First-principles data

[PBEsol] CrLaTeO6 [P-31c, #163], +2.25% uniaxial strain along [11-20], other dimensions held: magnetic moment = 0.33 μB per atom
[WC] Ag4NaBr5 [C2/m, #12], +2.4% biaxial strain in the (001) plane, other dimensions held: energy relative to the unstrained cell = 8.512 meV/atom, mean in-plane stress, positive in tension = 2.288 GPa
[PET-OMAD-S (machine-learned potential)] Ni12Lu2P7 [P-6, #174], +4.5% biaxial strain in the (0001) plane, other dimensions held: energy relative to the unstrained cell = 55.31 meV/atom, mean in-plane stress, positive in tension = 14.79 GPa
[PET-OMat-S (machine-learned potential)] Pd4Mn [I4/mmm, #139]: elastic constant C44 = 77.68 GPa, Poisson's ratio (Hill average) = 0.268, longitudinal speed of sound in a polycrystal = 3.773 km/s, transverse speed of sound in a polycrystal = 2.125 km/s, elastic Debye temperature = 284.8 K
[PET-OMat-S+D3(BJ) (machine-learned potential)] InSb3Se3Te3 [R3m, #160]: lowest optical phonon at the zone centre (negative if imaginary) = 21.84 cm⁻¹
[PBEsol] Re2N3F3 [C2, #5], +0.75% uniaxial strain along [001] (remark: doubtful): density of states within about 0.2 eV of the Fermi level = 0.125 states/eV per atom
[PBE] B2 potassium bromide, on the lattice of TlBr (remark: without LO-TO splitting): highest zone-center phonon = 74 cm⁻¹; vs experiment: KBr (Fm-3m): highest zone-centre phonon = 115 cm⁻¹ (film, far-infrared transmission)
[r2SCAN] AlScCu2O4 [C2/m, #12], -0.5% uniaxial strain along [010]: longest distance from Cu to its first shell of neighbours = 1.846 Å, mean transverse strain = 0.096 %
[LDA] Cu2NiRu [Cm, #8], +2% biaxial strain in the (100) plane: density of states within about 0.2 eV of the Fermi level = 1.315 states/eV per atom, mean Fermi velocity = 1.937 10⁵ m/s, spin polarisation near the Fermi level = -3.60 %, largest spin moment on one atom = 0.056 μB
[PBE+D3(BJ)] SnPbCa2F8 [P4mm, #99]: volume = 15.4 Å³ per atom
[PBE+D3] ordered AlAs0.75Sb0.25 [Amm2, #38]: longitudinal speed of sound in a polycrystal = 5.485 km/s, transverse speed of sound in a polycrystal = 3.155 km/s, elastic Debye temperature = 357.5 K
[PBEsol] MnRhGe [P-62m]: lattice constant a = 6.473 Å, lattice constant c = 3.538 Å, density = 8.942 g/cm³, mean distance to the nearest neighbour = 2.502 Å; vs experiment: a = 6.55, c = 3.56 Å (C22 type)